Formula  Symmetry  Case  Theory  Remark  Highest zone-center phonon [cm-1]  lab value
HfNbTi2O8  Cmm2  -  SevenNet-0 (machine-learned potential)  without LO-TO splitting  662  -
SiGe  P1  at 10 GPa  Tersoff (force field)  doubtful: it relaxed to a cell whose proportions differ from the given one's by over 8%; without LO-TO splitting  548  Si0.5Ge0.5 (diamond-type random alloy, Fd-3m): highest zone-centre phonon 490 cm⁻¹ (film, 300 K, Raman scattering)
W2SSe3  P-3m1  -  PBE+D3(BJ)  without LO-TO splitting  413  -
rhombohedral aluminum carbide  -  +2% uniaxial strain along [0001]  PBEsol  without LO-TO splitting  812  unstrained Al4C3 (R-3m): highest zone-centre phonon 864.4 cm⁻¹ (powder, Raman)
In2GaAlSe6  Cm  -  MACE-MPA-0 (machine-learned potential)  without LO-TO splitting  250  -
TiSnSSe3  -  2D slab, -1% uniaxial strain along a shortest lattice vector  PBE  without LO-TO splitting  338  -
Na6CSe  Pmmm  -  WC  without LO-TO splitting  315  -
CdHgZnS3  P3m1  -  MACE-MPA-0 (machine-learned potential)  without LO-TO splitting  295  -
gamma-CuBr  F-43m  +2% biaxial strain in the (111) plane  PET-MAD-S 1.6 (machine-learned potential)  without LO-TO splitting  129  unstrained CuBr (F-43m): highest zone-centre phonon 135 cm⁻¹ (77 K, inelastic neutron scattering)
PtCoNi2Si4  Pm  -  PET-OMat-S (machine-learned potential)  without LO-TO splitting  433  -
β-Si3N4  P63/m  -1.2% biaxial strain in the (0001) plane  PBEsol  without LO-TO splitting  1060  unstrained Si3N4 (P63/m): highest zone-centre phonon 1047 cm⁻¹ (Raman)
YTi2NbO8  I-4  -  MACE-MPA-0 (machine-learned potential)  without LO-TO splitting  737  -
TlGa2AlP4  Pm  -  PET-OMat-S (machine-learned potential)  without LO-TO splitting  398  -
MgLi2Sn  Fm-3m  -  PET-OMat-S (machine-learned potential)  without LO-TO splitting  334  -
GeCSi10  Cm  +1.12% shear strain between [010] and [001]  PET-MAD-S 1.6 (machine-learned potential)  without LO-TO splitting  670  -
TiTa5C6  P-3m1  -  PET-OMat-S (machine-learned potential)  without LO-TO splitting  668  -
B2 AuZn  Pm-3m  -3.6% biaxial strain in the (001) plane  PBEsol  without LO-TO splitting  159  -
Pb2SeTe  P4/mmm  +1.5% uniaxial strain along [110], other dimensions held  GFN1-xTB (tight binding)  without LO-TO splitting  92  -
VTaMoC3  P3m1  -  SevenNet-l3i5 (machine-learned potential)  without LO-TO splitting  625  -
MoV3O8  Cm  -  SevenNet-0 (machine-learned potential)  without LO-TO splitting  762  -
potassium nitrite  Imm2  -  MACE-MPA-0+D3(BJ) (machine-learned potential)  without LO-TO splitting  1301  -
Li3Sb  Fm-3m  -  optB88-vdW  without LO-TO splitting  331  -
h-scandium nitride  -  started as wurtzite  PBE  without LO-TO splitting  496  ScN (Fm-3m): highest zone-centre phonon 340.7 cm⁻¹ (film, spectroscopic ellipsometry)
chalcopyrite copper gallium diselenide  -  -  PET-OMAD-S (machine-learned potential)  without LO-TO splitting  239  highest zone-centre phonon 273 cm⁻¹ (chalcopyrite, single crystal, E mode, Raman)
Ge4SSe2Te  Pm  +0.75% biaxial strain in the (001) plane  rVV10  without LO-TO splitting  273  -
Ta2NbC3  P-62m  -  PET-OMat-S (machine-learned potential)  without LO-TO splitting  769  -
Nb6HgSn  Pm-3  -  MACE-MPA-0 (machine-learned potential)  without LO-TO splitting  131  -
wurtzite AlAs  P63mc  on the lattice of GaAs  GFN1-xTB (tight binding)  without LO-TO splitting  293  unstrained AlAs (zinc blende, F-43m): highest zone-centre phonon 363 cm⁻¹ (Raman)
CdHgSSe  R3m  +2.4% uniaxial strain along [0001]  Stillinger-Weber (force field)  without LO-TO splitting  340  -
MgZn3S2Se2  P3m1  -2.25% uniaxial strain along [0001]  PBE  without LO-TO splitting  373  -
CuAu-ordered InGaP2  P-4m2  -1% biaxial strain in the (001) plane  PBE  without LO-TO splitting  332  unstrained InGaP2 (alloy, F-43m): highest zone-centre phonon 372 cm⁻¹ (infrared transmission)
SiGeN2O  P21  +2% biaxial strain in the (100) plane, other dimensions held  PBEsol  without LO-TO splitting  967  -